Simulation summary

| Compound | Symmetry | System | Theory | Computed band gap [eV] | expt. |
|---|---|---|---|---|---|
| TaRuAs | F-43m | - | TASK | 1.13 | - |
| AgBSe2 | Cc | at 2 GPa | GGA-PBEsol | 0.86 | - |
| NaCdP | F4̄3m, no. 216 | same cell size and shape as NaCdAs | rSCAN | 0.20 | - |
| BaAu2ZnGa | I-4m2 | - | vdW-DF-cx | 0.00 | - |
| GaBiTeSe | Cm, no. 8 | - | r²SCAN+SOC | 0.00 | - |
| wurtzite CdTe | P63mc | +4.5% shear strain between [11-20] and [1-100] | B1WC | 1.54 | CdTe (P63mc): band gap = 1.47 eV (film, UV-Vis absorption) |
| K₃RbZnAs₂ | R3m, no. 160 | - | PBEsol0 | 1.89 | - |
| In₂Ge₂O₇ | P2₁/c, no. 14 | - | r²SCAN | 2.65 | In2Ge2O7 (C2/m): band gap = 4.43 eV |
| TiTa₃Si₂ | Fmm2, no. 42 | - | GGA-PBEsol | 0.00 | - |
| CsAgSe | P4/nmm, no. 129 | - | r²SCAN+SOC | 1.09 | - |
| LiAlS₂ | I4̄2d, no. 122 | - | GGA-PBEsol | 3.37 | - |
| Na₂YScSe₄ | P2/m, no. 10 | - | RS-DDH | 2.66 | - |